Simulation summary

Task: estimate the DFT-HSE06 result for BiInSe<sub>3</sub> (bismuth indium selenide) [R3m].
Answer: computed min. direct gap 1.42 eV

Q: What does DFT-r2SCAN give for huntite-type yttrium gallium borate [R32]?
A: The magnetic moment is 0.00 μB/atom.

Task: estimate the r2SCAN+rVV10 result for beta-thorium chloride.
Answer: cell volume per atom 27.0 Å^3/atom
Measurements on it find a volume of 26.88 Å³/atom (diffraction).

Q: What does DFT-PBEsol give for MgAlSiN<sub>3</sub> [P2<sub>1</sub>]?
A: The cell volume per atom is 10.6 Å^3/atom.

Q: What does r2SCAN with spin-orbit coupling give for TlSbSe<sub>2</sub> [P2<sub>1</sub>/m]?
A: The conduction-band-edge spin splitting calculated with r²SCAN is 0.000 meV, the r²SCAN spin-splitting energy ΔE at the VBM is 0.000 meV, the Rashba coupling strength α<sub>R</sub> at the bottom of the conduction band in r2SCAN is 0.00 eV Å, the valence-band-edge Rashba constant calculated with r²SCAN is 0.00 eV Å and the valence-band-edge valley splitting calculated with r²SCAN is 0.000 meV.

Task: estimate the r2SCAN+rVV10 result for CaMn<sub>2</sub>P<sub>2</sub> (calcium manganese phosphide) [P-3m1].
Answer: D<sub>calc</sub> 3.65 g/cc, formation energy ΔE<sub>cp</sub> relative to the most competing phases -115 meV atom⁻¹ and cohesive energy per atom 4.23 eV/atom

Q: What does Boltzmann equation in PET-MAD, on a structure that the potential relaxed and DFT didn't give for BiGaO<sub>4</sub> (bismuth gallium oxide) [I4<sub>1</sub>md] (temperature: 300)?
A: The isotropic average of the lattice thermal conductivity κ<sub>l</sub> at room temperature from MLP-based BTE calculations is 10.35 W/m-K, the BTE-calculated κ<sub>latt</sub> in the direction of easiest heat flow at room temperature (ML interatomic potential) is 13.18 W/m-K, the lattice thermal conductivity along the least conductive direction at room temperature (BTE, machine-learned potential) is 8.93 W/m-K, the κ<sub>L</sub> anisotropy (max/min) at room temperature from the phonon BTE with an ML potential is 1.48, the mean lattice contribution to the thermal conductivity at room temperature with all elements monoisotopic (Boltzmann equation, machine-learnt potential) is 10.38 W/m-K and the average phonon broadening relative to mode frequency at room temperature from the BTE with a machine-learning force field is 1.7 %.

Task: estimate the DFT-r2SCAN result for Lu2Ir2Te [R-3m].
Answer: rms electron velocity at the Fermi level 3.58 10⁵ m/s and plasma frequency anisotropy ω<sub>p</sub>,mid/ω<sub>p</sub>,min 1.0

Q: What does r2SCAN+rVV10 give for Ba<sub>3</sub>WO<sub>5</sub>Cl<sub>2</sub> [Amm2]?
A: The cell volume per atom is 20.7 Å^3/atom.

Q: What does DFT-r2SCAN give for RbMoO<sub>3</sub>F [P2<sub>1</sub>]?
A: The computed electronic band gap is 2.56 eV.

Task: estimate the r2SCAN+rVV10 result for PbHfS3 [Pnma].
Answer: hole effective mass in the heaviest direction 2.12 m₀, energy separation to the next band at the valence band maximum 0.16 eV, smallest vertical gap to the next band up among states near the conduction band edge 0.00 eV, minimum energy spacing between the highest and second-highest valence bands near the band edge 0.00 eV, absolute CBM offset between spin channels 0.00 eV and magnitude of the exchange splitting of the valence band edge 0.00 eV

Task: estimate the r2SCAN+rVV10 result for LiCu<sub>5</sub>Be(BF<sub>4</sub>)F<sub>12</sub> [P-1].
Answer: shear modulus G 26 GPa and tensile modulus 69 GPa

Task: estimate the DFT-r2SCAN result for Nb3TcCo2 [Fmm2].
Answer: formation energy per atom -0.08 eV/atom

Task: estimate the DFT-r2SCAN result for molybdenum [P6<sub>3</sub>/mmc].
Answer: computed electronic band gap 0.00 eV
Measurements on Mo (Im-3m) find a band gap of 0 eV (a metal, no gap).

Task: estimate the DFT-r2SCAN result for PdAg2 [I4/mmm].
Answer: D<sub>calc</sub> 10.84 g/cc, formation energy ΔE<sub>cp</sub> relative to the most competing phases 13 meV atom⁻¹ and DOS at the Fermi level 0.35 per eV per atom

Task: estimate the DFT-HSE06 result for Bi2ZnTiO6 [R3].
Answer: magnetic moment 0.00 μB/atom

Q: What does DFT-r2SCAN give for Ca<sub>2</sub>SnGeTe<sub>4</sub> [Cm]?
A: The electronic dielectric constant is 13.77, the frequency of the softest optical mode at the Brillouin-zone center is 49 cm^-1 and the maximum phonon frequency ω<sub>max</sub> at Γ (with NAC) is 205 cm^-1.

Q: What does r2SCAN+rVV10 give for ScTaS4 [P2/c]?
A: The D<sub>calc</sub> is 4.60 g/cc, the formation energy ΔE<sub>cp</sub> relative to the most competing phases is 1 meV atom⁻¹ and the cohesive energy per atom is 5.69 eV/atom.

Task: estimate the r2SCAN+rVV10 result for ZrTi<sub>2</sub>S<sub>6</sub> (zirconium titanium sulfide) [C2/m].
Answer: formation energy per atom -1.59 eV/atom

Task: estimate the r2SCAN+rVV10, from the optical spectrum result for LuHg3 [P63/mmc].
Answer: Drude plasma frequency 5.94 eV

Task: estimate the r2SCAN+rVV10 result for KBa<sub>2</sub>SnS<sub>4</sub>Cl [I4/mcm].
Answer: computed electronic band gap 2.83 eV
When KBa2SnS4Cl (phase not stated) is measured, the band gap is 2.3 eV.

Task: estimate the DFT-r2SCAN result for MgBeAs<sub>2</sub> (magnesium beryllium arsenide) [C2/m].
Answer: cell volume per atom 18.1 Å^3/atom

Task: estimate the DFT-r2SCAN result for BaTiSi<sub>3</sub>O<sub>9</sub> [P6<sub>3</sub>].
Answer: magnetic moment 0.00 μB/atom

Q: What does r2SCAN+rVV10 give for the K-Ba-Hg-Bi compound K<sub>2</sub>BaHgBi<sub>2</sub> [Pmc2<sub>1</sub>] (remark: only rough, in a semimetal)?
A: The second-largest principal plasma energy ħω_p as a fraction of the largest is 0.65.